DFT results

When Nb2AlC MAX phase in P6_3/mmc, No. 194 is calculated with RPBE (remark: the same as without the splitting, since it is a metal in RPBE), the highest zone-centre mode frequency (LO/TO splitting included) is 623 cm-1.

When spinel ZnGa2O4 in Fd-3m is calculated with PBE+D3, the isotropic shear modulus is 78.9 GPa, the orientation-averaged Young's modulus is 206 GPa, the orientation-averaged Poisson's ratio is 0.306, the elastic constant C11 is 243 GPa, the elastic constant C12 is 144 GPa and the elastic constant C13 is 144 GPa. Measurements on ZnGa2O4 (Fd-3m) find a Young's modulus of 227 GPa (polycrystal).